First-principles data

Task: estimate the r2SCAN+D4 result for orthorhombic PtSi (space group Pnma).
Answer: unit cell dimension a 5.596 Å, b lattice parameter 3.598 Å and unit-cell edge length c 5.934 Å
Experimentally, it has a = 5.61, b = 3.6, c = 5.95 Å (powder, X-ray diffraction, on the paper's own axes).

Q: What does PBE0 give for delta-cesium lead iodide?
A: The unit cell dimension a is 10.776 Å, the b lattice parameter is 4.852 Å and the unit-cell edge length c is 18.096 Å.
Measurements on it find a = 10.434, b = 4.79, c = 17.761 Å (293 K, diffraction, on the paper's own axes).

Task: estimate the BEEF-vdW result for rhombohedral Sb (space group R-3m).
Answer: unit cell dimension a 4.386 Å and unit-cell edge length c 12.333 Å
In experiments on Sb (R-3m), a = 4.308, c = 11.274 Å.

Task: estimate the r2SCAN result for iridium trisilicide (space group P6₃mc, hexagonal).
Answer: unit cell dimension a 4.725 Å and unit-cell edge length c 6.385 Å
In experiments on it, a = 4.351, c = 6.622 Å (diffraction).

Task: estimate the BLYP result for LaAgSb2 (space group P4/nmm).
Answer: unit cell dimension a 4.512 Å and unit-cell edge length c 11.404 Å
Experimentally, LaAgSb2 (P4/nmm) has a = 4.391, c = 10.848 Å (tetragonal ZrCuSi2-type, powder XRD).

Task: estimate the r2SCAN0 result for tetraberyllium boride (space group P4/nmm, tetragonal).
Answer: unit cell dimension a 3.339 Å and unit-cell edge length c 7.011 Å
When Be4B (P4/nmm) is measured, a = 3.38, c = 7.06 Å (295 K).

Q: What does revPBE+D3 give for wurtz-stannite Li₂CdGeS₄?
A: The unit cell dimension a is 7.706 Å, the b lattice parameter is 6.658 Å and the unit-cell edge length c is 6.317 Å.
Experimentally, it has a = 7.737, b = 6.85, c = 6.369 Å (single crystal, 295 K, single-crystal X-ray diffraction, on the paper's own axes).

Q: What does PBEsol give for NaCl-type lithium bromide?
A: The unit cell dimension a is 5.413 Å.
When LiBr (Fm-3m) is measured, a = 5.5 Å (rock-salt, powder X-ray diffraction).

Q: What does optB88-vdW give for cesium hydroxide (space group Cmc2₁, orthorhombic)?
A: The unit cell dimension a is 4.340 Å, the b lattice parameter is 11.434 Å and the unit-cell edge length c is 4.441 Å.

Task: estimate the PBEsol result for wurtzite-stannite Cu2CdGeS4 (space group Pmn21).
Answer: unit cell dimension a 7.639 Å, b lattice parameter 6.492 Å and unit-cell edge length c 6.250 Å
Experimentally, it has a = 7.705 Å (powder X-ray diffraction, on the paper's own axes).

Q: What does rev-vdW-DF2 give for silicon hexaboride (space group Pm-3m, cubic)?
A: The unit cell dimension a is 4.130 Å.
In experiments on it, a = 4.13 Å (diffraction).

Task: estimate the r2SCAN result for L21 Ru₂VGe.
Answer: unit cell dimension a 5.983 Å

Task: estimate the PBE+D3 result for hübnerite (manganese tungstate) (remark: D3 may have made this false).
Answer: unit cell dimension a 4.744 Å, b lattice parameter 5.749 Å, unit-cell edge length c 4.993 Å and β angle 91.05 degrees
In experiments on MnWO4 (P2/c), a = 4.83, b = 5.76, c = 4.994 Å (X-ray diffraction, on the paper's own axes).

Q: What does r2SCAN0 give for Cs₂CuNbSe₄ (space group Fddd, orthorhombic)?
A: The unit cell dimension a is 5.813 Å, the b lattice parameter is 14.730 Å and the unit-cell edge length c is 25.729 Å.
Experiment gives Cs2CuNbSe4 (Fddd) a = 5.804, b = 14.486, c = 25.418 Å (293 K, X-ray diffraction, on the paper's own axes).

Task: estimate the PBE result for Pb2Nb2O3(SeO3)4 (space group C2/c).
Answer: unit cell dimension a 27.010 Å, b lattice parameter 7.224 Å, unit-cell edge length c 7.839 Å and β angle 94.26 degrees

Task: estimate the r2SCAN-L result for CdI2-type VCl2 (space group P-3m1).
Answer: unit cell dimension a 3.561 Å and unit-cell edge length c 6.004 Å
Experimentally, it has a = 3.601, c = 5.835 Å (CdI2 type).